soluble anhydrite (CaSO$_4$) (space group #180) was studied in DFT (r2SCAN), where its calculated band gap equals 6.6 eV.
Within DFT (r2SCAN), ordered Sr$_{0.5}$Ca$_{0.5}$P (space group #189) is found to have a calculated band gap of 0.8 eV.
LaGaSe2 (space group Pm) was studied in G0W0 with spin-orbit coupling, where its calculated band gap equals 1.1 eV.
Within HSEsol, Cu2MgSiSe4 (space group Pmn21) is found to have a calculated band gap of 2.1 eV.
Rb2Pb4O7 (space group P-1) was studied in hybrid DFT (HSE06), where its calculated band gap equals 2.0 eV.
Within r²SCAN+rVV10, ordered Mg$_{0.5}$Hg$_{0.25}$Cd$_{0.25}$Te (space group #121) is found to have a calculated band gap of 1.4 eV.
Experiment gives ThOTe (P4/nmm) an optical gap of 1.45 eV (at an unstated temperature, by optical absorption, on a single crystal). Within DFT (r2SCAN), ThOTe (space group #129) is found to have a calculated band gap of 1.1 eV.
Measurements on SiO2 (phase not stated) find a band gap of 9.0 eV (300 K). SiO$_2$ (space group #122) was studied in hybrid DFT (HSE06), where its calculated band gap equals 7.9 eV.
When La3Ga5.5Nb0.5O14 (Ca3Ga2Ge4O14 type, trigonal (also called orthorhombic in the paper), P321) is measured, the band gap is 3.95 eV (powder, 300 K, UV-vis absorption). La6Ga11NbO28 (space group C2) was studied in hybrid DFT (HSE06), where its calculated band gap equals 5.0 eV.
Experimentally, Gd2MoO6 (C2/c) has a band gap of 3.28 eV (powder, absorption edge from reflection spectrum). Gd$_2$MoO$_6$ (space group #15) was studied in hybrid DFT (HSE06), where its calculated band gap equals 3.5 eV.
CaZn$_3$Te$_4$ (space group #121) was studied in hybrid DFT (HSE06), where its calculated band gap equals 2.1 eV.
AlTi$_2$O$_5$ (space group #63) was studied in hybrid DFT (HSE06), where its calculated band gap equals 0.4 eV.